Simulation summary

A 2D sheet of PdNb2Te6 (biaxial strain ε_∥ = +1.5%) was studied in LDA, where its theoretical energy gap equals 0.00 eV.
Within PBE0@PBE, SnO2 (tin dioxide) (#5) (+2% (001) biaxial strain, out-of-plane dimension fixed) is found to have a theoretical energy gap of 4.66 eV. In the lab, SnO2 (P42/mnm) shows a band gap of 3.7 eV (n-type).
Within HSE06@PBE, a 2D sheet of Sn3PbO4 is found to have a theoretical energy gap of 3.66 eV.
Ga3AlN4 (Cm) was studied in PBE0@PBE, where its theoretical energy gap equals 3.95 eV. Experiment gives Ga3AlN4 (alloy, P63mc) a band gap of 3.95 eV (film, 106 nm, 300 K, spectroscopic ellipsometry).
NbSi7C8 (P3m1) was studied in r²SCAN, where its theoretical energy gap equals 0.00 eV.
GaAl5N4As2 (#156) (-1.5% isotropic strain within the (0001) plane) was studied in r²SCAN, where its theoretical energy gap equals 0.00 eV.
Within HSE06, Ba2CeTiO6 (#123) is found to have a theoretical energy gap of 3.95 eV.
A 2D sheet of WMoO4 was studied in LDA, where its theoretical energy gap equals 1.14 eV.